Computed values

| compound | space group | system | method | remark | mean atomic volume [Å³ per atom] | experiment |
|---|---|---|---|---|---|---|
| CaSb | P63/mmc | - | PET-MAD-S 1.6 (machine-learned potential) | - | 32.3 | - |
| ordered Cd0.5Zn0.5S | Cm | - | BEEF-vdW | - | 23.3 | - |
| stannite Cu2MnGeSe4 | - | - | PET-OMat-S (machine-learned potential) | - | 22.8 | - |
| WMo7 | Cmmm | - | HSE06 | - | 15.5 | - |
| InGaBAlP4 | Pm | - | GFN1-xTB (tight binding) | - | 20.4 | - |
| AgCd2AlSe4 | I-42m | - | LDA | - | 25.3 | - |
| Cs2Ag2TiTe4 | C222 | - | MACE-MPA-0 (machine-learned potential) | - | 37.5 | - |
| CsAg2Br3 | Immm | - | MS1 | - | 33.5 | - |
| Ti2HgI2Br2 | C2/m | - | BEEF-vdW | doubtful: it relaxed to a cell whose proportions differ from the given one's by over 8% | 34.7 | - |
| CaY2Al9 | R-3m | - | SevenNet-l3i5 (machine-learned potential) | - | 20.2 | - |
| Li3N | Pm-3m | +3% uniaxial strain along [001] | PET-MAD-S 1.6+D3(BJ) (machine-learned potential) | - | 14.5 | unstrained Li3N (P6/mmm): volume 11.36 Å³/atom (diffraction) |
| NiAu2CuSn2 | Immm | at 4 GPa | PET-OMat-S (machine-learned potential) | - | 17.5 | - |
| CrB-type YCo | - | - | r²SCAN | - | 20.1 | - |
| TaPt2 | Immm | - | TM | - | 15.6 | TaPt2 (Cmcm): volume 15.90 Å³/atom (diffraction) |
| Hf4Al3 | P6/mmm | - | GGA-PBEsol | - | 18.7 | - |
| Pt2CuAl | Pmmm | - | MACE-MPA-0 (machine-learned potential) | - | 14.1 | - |
| AgHg2AlSe4 | I-42m | - | CAM-B3LYP | - | 27.3 | - |
| K3MgCdBiO6 | C2 | - | GGA-PBEsol | - | 14.4 | - |
| Mg3Zn3Te5Se | Cm | - | r2SCAN+rVV10 | - | 29.1 | - |
| β-PdCu | - | at 8 GPa | PET-OMAD-S (machine-learned potential) | - | 12.4 | PdCu (Pm-3m) at ambient pressure: volume 13.34 Å³/atom (diffraction) |
| MgHfO3 | R3c | - | LDA | - | 11.0 | - |
| Ga6N2P3As | P3m1 | +2% biaxial strain in the (0001) plane | LDA | - | 17.7 | - |
| CuHg2GaTe3S | Cm | - | PET-OMat-S (machine-learned potential) | - | 29.7 | - |
| InBr | Cmcm | - | r²SCAN | - | 32.5 | volume 32.67 Å³/atom (diffraction) |
| Mg2PdO4 | Cmmm | - | SevenNet-l3i5 (machine-learned potential) | - | 11.3 | - |
| AlIrF6 | R-3 | - | GGA-PBEsol | - | 11.4 | - |
| beta-MoSi2 | - | +2.4% biaxial strain in the (10-10) plane | GGA-PBEsol | - | 13.7 | unstrained MoSi2 (I4/mmm): volume 13.42 Å³/atom (diffraction) |
| ordered Sr0.5Ca0.5O2 | C2 | -3% biaxial strain in the (001) plane | r2SCAN-L | - | 13.5 | - |
| HfGa2Al | I4/mmm | - | LDA | - | 16.0 | - |
| AuCaSb | F-43m | - | HSE06 | - | 25.9 | AuCaSb (P63/mmc): volume 23.85 Å³/atom (diffraction) |
| MgCd2ZnTe4 | R3m | - | WC | - | 32.8 | - |
| Au2InGaO4 | Pnnm | - | LDA | - | 12.9 | - |